{"formula": "cubic PbPdHf", "sg": "F-43m, no. 216", "xc": "QSGW", "theoretical band gap [eV]": 0.50}
{"formula": "monoclinic Ca3BaGe4O12", "sg": "Pm, no. 6", "case": "-3.6% biaxial strain parallel to (100)", "xc": "rigid-ion Morse (force field)", "remark": "doubtful", "volume [Å³/atom]": 10.4}
{"formula": "monoclinic Sn2Sb2O7", "sg": "C2/m, no. 12", "xc": "SevenNet-0 (machine-learned potential)", "bulk modulus [GPa]": 89}
{"formula": "monoclinic NiHf2Si2", "sg": "C2/m, no. 12", "xc": "LDA", "theoretical band gap [eV]": 0.00}
{"formula": "rhombohedral Al7Mo6", "sg": "R-3m, no. 166", "xc": "GGA-PBEsol", "volume [Å³/atom]": 14.6}
{"formula": "GaB3N2P2", "case": "nanosheet", "xc": "HSEsol", "theoretical band gap [eV]": 2.53}
{"formula": "rhombohedral Cu3NiMg2", "sg": "R-3m, no. 166", "xc": "EAM (force field)", "volume [Å³/atom]": 15.1}
{"formula": "monoclinic NiPtHf2Si4", "sg": "Pm, no. 6", "case": "+1.5% biaxial strain parallel to (001)", "xc": "r²SCAN", "longest distance from Hf to its first shell of neighbours [Å]": 3.496, "strain normal to the (001) plane [%]": -1.766}
{"formula": "Li2RaGeSe4", "sg": "I-42m", "xc": "sX-LDA", "theoretical smallest direct gap [eV]": 1.961}
{"formula": "rhombohedral InNa5F8", "sg": "R-3m, no. 166", "xc": "SevenNet-l3i5 (machine-learned potential)", "formation energy [eV/atom]": -2.73}
{"formula": "tetragonal Cu3Ag5", "sg": "I4mm, no. 107", "case": "uniaxial strain ∥ [100]: -1%", "xc": "HSE06", "volume [Å³/atom]": 15.6}
{"formula": "monoclinic Pt2SnHfS8", "sg": "P2/m, no. 10", "case": "constrained to the TiSnPt2S8 lattice", "xc": "r²SCAN+rVV10", "mean distance to the nearest neighbour [Å]": 2.455, "mean distance from the Hf site to its 6 nearest neighbours [Å]": 2.532}
{"formula": "Hg2Cd5S7", "sg": "I-4m2", "xc": "HSE06", "electron effective mass [m_e]": 0.14}
{"formula": "CuAl6", "sg": "I4/mmm", "case": "-1.5% biaxial strain in the (001) plane", "xc": "OFR2", "density of states within about 0.2 eV of the Fermi level [states/eV per atom]": 0.360}
{"formula": "orthorhombic CoRu4Mo3", "sg": "Cmm2, no. 35", "xc": "HSE06", "elastic Debye temperature [K]": 455.1}
{"formula": "monoclinic C10H6Tl2F4N4", "sg": "C2/m, no. 12", "case": "4 GPa", "xc": "rVV10", "electron effective mass [m_e]": 1.12}
{"formula": "ZnGa2HfO6", "sg": "P-6m2", "xc": "rev-vdW-DF2", "formation energy [eV/atom]": -2.04}
{"formula": "orthorhombic ordered Si1.5Ge0.5C", "sg": "Cmc2_1, no. 36", "case": "uniaxial strain ∥ [100]: +0.5%", "xc": "HSE06", "volume [Å³/atom]": 13.1}
{"formula": "triclinic C4H5NO4S", "sg": "P-1, no. 2", "case": "-1% biaxial strain parallel to (100)", "xc": "r²SCAN+D3(BJ)", "theoretical band gap [eV]": 3.93}
{"formula": "Ag8In3", "sg": "C2/m", "xc": "BEEF-vdW", "remark": "doubtful: it includes the strain energy of another functional's geometry", "formation energy [eV/atom]": 0.00}
{"formula": "trigonal Mo4Ru2Nb3", "sg": "P-3m1, no. 164", "xc": "GGA-PBEsol", "remark": "without LO-TO splitting", "highest zone-center phonon [cm-1]": 242}
{"formula": "orthorhombic CrTi5", "sg": "Cmmm, no. 65", "case": "[001], [010] shear strain component = +4.5%", "xc": "rMS-RPBEl", "density of states within about 0.2 eV of the Fermi level [states/eV per atom]": 1.179}
{"formula": "hexagonal H4FeNBr3", "sg": "P6_3, no. 173", "xc": "HSE06", "magnetic moment [μB/atom]": 0.44}
{"formula": "tetragonal MnNd2O4", "sg": "I4/mmm, no. 139", "xc": "SevenNet-0 (machine-learned potential)", "bulk modulus [GPa]": 122}
{"formula": "Li3N", "sg": "P6/mmm", "experiment": "static permittivity 6 (along c, infrared reflectivity)", "xc": "r²SCAN", "static dielectric constant": 9.8}
{"formula": "orthorhombic PbZnKCs", "sg": "Ama2, no. 40", "xc": "GGA-PBEsol", "formation energy [eV/atom]": -0.10}
{"formula": "hexagonal TiWS2Se2", "sg": "P-6m2, no. 187", "case": "+1.2% biaxial strain parallel to (0001)", "xc": "r²SCAN+rVV10", "remark": "doubtful: the average over energy may be far from the value at the Fermi level itself, and can even change the other way", "density of states within about 0.2 eV of the Fermi level [states/eV per atom]": 0.469}
{"formula": "trigonal CaRbSbBr6", "sg": "P-31m, no. 162", "xc": "PET-OMat-S (machine-learned potential)", "shear modulus (Hill average) [GPa]": 4.48, "Young's modulus (Hill average) [GPa]": 11.95, "highest zone-centre vibration of the computed cell [cm⁻¹]": 237.3, "energy relative to the P312 order [meV/atom]": 66.65, "Poisson's ratio (Hill average)": 0.332, "longitudinal speed of sound in a polycrystal [km/s]": 2.300}
{"formula": "hexagonal ReSTe", "sg": "P6_3mc, no. 186", "xc": "r²SCAN+rVV10", "formation energy [eV/atom]": -0.08}
{"formula": "orthorhombic Zn2Cd2SrBaN4", "sg": "Amm2, no. 38", "xc": "GGA-PBEsol", "volume [Å³/atom]": 17.4}
{"formula": "tetragonal RhPbBaGe2", "sg": "I4mm, no. 107", "xc": "GGA-PBEsol", "bulk modulus [GPa]": 78}
{"formula": "hexagonal Ag2Sr2PSb", "sg": "P-6m2, no. 187", "case": "1.5 GPa", "xc": "GGA-PBEsol", "volume [Å³/atom]": 24.4}